Calculated properties

Formula; Symmetry; Functional; Volume [Å³/atom]; observed
tetragonal CuInSn2; P4/mmm; r2SCAN+SOC; 22.8; -
KRuO3; R-3m; PET-OMat-S (machine-learned potential); 14.9; -
rhombohedral In3Al2P4Sb; R3m; DFT-HSE06; 25.3; -
NiAs-type NiTe; P63/mmc; MACE-MPA-0 (machine-learned potential); 18.7; volume = 18.15 Å³/atom (diffraction)
Cd3HgSe3S; Amm2; WC; 27.1; -
monoclinic Hf4TiSSe9; Cm; vdW-DF3-opt1; 23.7; -
SrPdNiSb2; P4/nmm; DFT-PBEsol; 21.7; -
cubic ScCo4Au; F-43m; DFT-r2SCAN; 13.3; -
CoB; Cmcm; PET-OMat-S (machine-learned potential); 7.8; CoB (Pnma): volume = 7.86 Å³/atom (diffraction)
monoclinic AlV3O6; Cm; DFT-r2SCAN; 9.9; -
tetragonal Ru4PdSi5; P4/mmm; DFT-PBEsol; 12.6; -
tetragonal Au8Sb; I4/mmm; DFT-r2SCAN; 18.4; -